At the r2SCAN level, trigonal YbZrOs$_4$ [#164] shows an average volume per atom of 17.1 Å³ per atom. According to r2SCAN, monoclinic CoMnSe$_3$ [#9] has an average volume per atom of 24.2 Å³ per atom. At the r2SCAN level, tetragonal Ba$_2$HfTiO$_6$ [#99] shows an average volume per atom of 13.8 Å³ per atom. At the r2SCAN level, monoclinic RbPd$_3$As$_2$ [#12] shows an average volume per atom of 21.6 Å³ per atom. At the PBEsol level, cubic KOs$_2$O$_6$ [#227] shows an average volume per atom of 14.3 Å³ per atom. Experimentally, it has a volume of 14.25 Å³/atom (diffraction). At the r2SCAN level, monoclinic KRhTlH$_7$ [#8] shows an average volume per atom of 14.4 Å³ per atom. At the r2SCAN+U level, Na2UTcO6 [P21/c] shows an average volume per atom of 12.5 Å³ per atom. According to r2SCAN, NaMgBO3 [C2/c] has an average volume per atom of 9.9 Å³ per atom. As measured, it has a volume of 10.02 Å³/atom (295 K, diffraction).